Simulation summary

α-Ga4GeO8 in C2/m (-1.5% uniaxial strain along [010]) was studied in MACE-MPA-0 (machine-learned potential), where its volume equals 11.2 Å³/atom. Experiment gives unstrained Ga4GeO8 (C2/m) a volume of 10.84 Å³/atom (diffraction). Within HSE06, the lutetium tantalum oxide LuTaO4 in Cmc2_1 (ε = +3% along [001], all other strain components zero) is found to have a calculated band gap of 5.03 eV. Within HSEsol, the magnesium lutetium bismuth oxide Mg2LuBiO6 in R3 is found to have a calculated band gap of 3.54 eV. the indium gallium sulfide InGa3S4 in R3m (at a pressure of 4 GPa) was studied in HSE06+D3(BJ), where its calculated band gap equals 1.86 eV.